{"formula": "PbNi7C32O32", "sg": "P1", "xc": "HSE06", "computed minimum direct band gap [eV]": 1.37}
{"formula": "Sr₂Mg(PO₄)₂", "sg": "P2₁/c", "xc": "HSE06", "computed minimum direct band gap [eV]": 6.74}
{"formula": "Na₂GeTeO₆", "sg": "R3", "xc": "HSE06", "computed minimum direct band gap [eV]": 5.18, "computed E_gap with SO coupling [eV]": 5.04, "volumetric mass density [g/cc]": 4.72, "ΔE vs. competing phases [meV/atom]": -39}
{"formula": "RbSn₃As₃", "sg": "Pnma", "xc": "r2SCAN+rVV10", "computed minimum direct band gap [eV]": 0.95}
{"formula": "Ca4HfTiO8", "sg": "Pnnm", "xc": "HSE06", "computed minimum direct band gap [eV]": 4.67, "computed E_gap with SO coupling [eV]": 4.66, "volumetric mass density [g/cc]": 4.84, "ΔE vs. competing phases [meV/atom]": 44}
{"formula": "Ag₂ZnGeTeS₃", "sg": "P1", "xc": "r2SCAN+rVV10", "computed minimum direct band gap [eV]": 1.26}
{"formula": "CdBe₂Te₃", "sg": "Fdd2", "xc": "HSE06", "computed minimum direct band gap [eV]": 2.69}
{"formula": "ThOS", "sg": "P4/nmm", "xc": "r²SCAN", "computed minimum direct band gap [eV]": 1.54, "observed": "band gap 2.22 eV (single crystal, single-crystal optical absorption)"}
{"formula": "MgB₂C₂", "sg": "Pnnm", "xc": "HSE06", "computed minimum direct band gap [eV]": 2.62}
{"formula": "MgTeO₄", "sg": "Cmcm", "xc": "HSE06", "computed minimum direct band gap [eV]": 3.60}
{"formula": "LiBO2", "sg": "I-42d", "xc": "HSE06", "computed minimum direct band gap [eV]": 9.29, "observed": "LiBO2 (P21/c): optical gap 7.56 eV (vacuum-UV transmission cutoff)"}
{"formula": "RbNaSmTaO₅", "sg": "P4/nmm", "xc": "HSE06", "remark": "4f levels left out", "computed minimum direct band gap [eV]": 5.13}
{"formula": "TiTaSbO₆", "sg": "P1̄", "xc": "HSE06", "computed minimum direct band gap [eV]": 3.78, "computed E_gap with SO coupling [eV]": 3.69}
{"formula": "HoBi₃Si₆O₁₈", "sg": "P3", "case": "no spin", "xc": "r2SCANh", "remark": "4f levels left out", "computed minimum direct band gap [eV]": 5.13}
{"formula": "Ba3V2O8", "sg": "R-3m", "xc": "HSE06", "computed minimum direct band gap [eV]": 5.64, "volumetric mass density [g/cc]": 5.15, "ΔE vs. competing phases [meV/atom]": -124, "observed": "optical gap 4.0 eV (rhombohedral, fundamental absorption boundary, optical absorption), density 5.14 g/cm³"}
{"formula": "Ca₃TeO₆", "sg": "P2₁/c", "xc": "r2SCAN+rVV10", "computed minimum direct band gap [eV]": 4.66}